Calculated properties

r2SCAN meta-GGA predicts that Zr₉N₁₁ (space group Cm, #8) (no spin) has a volume of 14.3 Å³/atom. r2SCAN meta-GGA predicts that Na3Ga(PO4)2 (space group P-1) has a density of 3.22 g/cm³, an energy above competing phases of -8 meV/atom and a cohesive energy of 4.93 eV/atom. HSE06 hybrid DFT gives Mg₂ZnO₃ (space group Immm, #71) a calculated least direct gap of 5.40 eV. r2SCAN+rVV10 predicts that the (010) SrLa₅W₂O₁₂Cl₅ surface (space group P1̄, #2) has a surface energy of 0.61 J/m2. r2SCAN+U predicts that LiFeVO₄ (space group Cmcm, #63) has a largest atomic moment of 3.42 μB, a magnetisation of 0.00 T and a lead of parallel spins over the best other order of -8 meV per magnetic atom. HSE06 hybrid DFT predicts that K₂₄Mg₃InI₃₂ (space group Fm3̄m, #225) has a calculated band gap with spin-orbit coupling of 1.05 eV. r2SCAN meta-GGA predicts that Sn2Nb2O7 (space group Pc) has a calculated least direct gap of 1.98 eV. r2SCAN meta-GGA gives LaPt₄Hg (space group P6₃mc, #186) a bulk modulus of 160 GPa. r2SCAN meta-GGA predicts that the (210) surface of ZrGe (space group Pnma) has a work function of 4.12 eV. r2SCAN meta-GGA gives ZnWN₂ (space group R3m, #160) (elements: metals) an energy of the cheapest swap of two unlike atoms of 6.16 eV. r2SCAN meta-GGA gives ScZr₂Ti₂N₄ (space group C2/m, #12) a mean surface energy of the equilibrium shape of 1.66 J/m², a share of the equilibrium shape on its main form of face of 66 %, a flatness of the equilibrium shape of 1.04, an elongation of the equilibrium shape of 1.06, a sphericity of the equilibrium shape of 0.82 and a formation energy of a 5 nm particle of -1.668 eV per atom. r2SCAN meta-GGA gives the (110) HfNbC₂ surface (space group P4/nmm, #129) (remark: on (110), with the saddle 0.39 eV below the gas) a barrier to splitting gaseous H2O in r2SCAN of 0.00 eV. r2SCAN+rVV10 gives the (121) LaInSeS₂ surface (space group Pnma, #62) a surface energy of 0.67 J/m2. G0W0@r2SCAN gives MgMoS₄ (space group C2/m, #12) a calculated band gap by G0W0 of 1.93 eV. r2SCAN+U+rVV10 gives Co16MoO4(TeO6)4(TeO3)3 (space group P1) a calculated band gap of 1.81 eV. r2SCAN meta-GGA predicts that Mo₃P₄ (space group P6₃/mmc, #194) has a volume of 15.2 Å³/atom. r2SCAN meta-GGA gives CeB (space group Cmcm, #63) a calculated band gap of 0.00 eV. r2SCAN meta-GGA predicts that NaTiVO₄ (space group Pnma, #62) has a volume of 10.3 Å³/atom. r2SCAN meta-GGA predicts that CuInGaO4 (space group P21/m) has a shear modulus of 60 GPa and a Young's modulus of 161 GPa. r2SCAN meta-GGA predicts that Y4Pd3 (space group I-43d) has a formation energy of -0.74 eV/atom. r2SCAN meta-GGA gives akimotoite (magnesium metasilicate) (space group R3̄, #148) an electronic permittivity by r2SCAN of 3.00. As measured, MgSiO3 (Pbca) has an electronic permittivity of 2.69 (along b, 60 K, polarised infrared reflectance). r2SCAN+rVV10 gives the (100) surface of CdSiN2 (space group Pna21) a surface energy of 1.95 J/m2. r2SCAN meta-GGA gives zinc pyroarsenate (Zn₂As₂O₇) (space group C2/c, #15) a shear modulus of 38 GPa and a Young's modulus of 96 GPa. r2SCAN meta-GGA predicts that the (110) TiNi₁₂Zn₃ surface (space group Im3̄m, #229) has a surface energy of 2.31 J/m2.